First-principles data

LaSbO4 (lanthanum orthoantimonate) (C2/c, No. 15)
functional: MACE-MPA-0+D3(BJ) (machine-learned potential)
mean atomic volume: 14.0 Å^3/atom

MoB (I41/amd), -0.8% biaxial strain in the (100) plane
functional: r2SCAN+rVV10+SOC
mean atomic volume: 10.1 Å^3/atom
expt.: unstrained MoB (I41/amd): volume 10.23 Å³/atom (diffraction)

Pb4SSe2Te (R3m)
functional: SevenNet-0 (machine-learned potential)
mean atomic volume: 30.6 Å^3/atom

Ge2PbSn (Pmc21, No. 26)
functional: r2SCAN+rVV10
mean atomic volume: 29.8 Å^3/atom

BaFTe2Y (P4/mmm, No. 123)
functional: DFT-LDA
mean atomic volume: 29.7 Å^3/atom

Ba2Rh2Zn (R-3m)
functional: r2SCAN+SOC
mean atomic volume: 33.2 Å^3/atom

Ag3Cu (Pm-3m)
functional: r2SCAN meta-GGA
mean atomic volume: 15.9 Å^3/atom

TaRu3B (Pm-3m)
functional: MS1
mean atomic volume: 13.1 Å^3/atom

ScTi (P-6m2, No. 187), 3/3 superlattice
functional: SevenNet-l3i5 (machine-learned potential)
mean atomic volume: 20.5 Å^3/atom

perovskite KZnF3 (Pm-3m)
functional: optB88-vdW
mean atomic volume: 13.7 Å^3/atom
expt.: volume 13.29 Å³/atom (diffraction)

Sr2AlNbO6 (strontium aluminum niobate) (Fm-3m, No. 225)
functional: SOGGA
mean atomic volume: 11.7 Å^3/atom

LaBN2 (R-3m), -0.75% biaxial strain in the (10-10) plane
functional: PET-MAD-S 1.6 (machine-learned potential)
mean atomic volume: 16.5 Å^3/atom
expt.: unstrained LaBN2 (P-1): volume 12.64 Å³/atom (diffraction)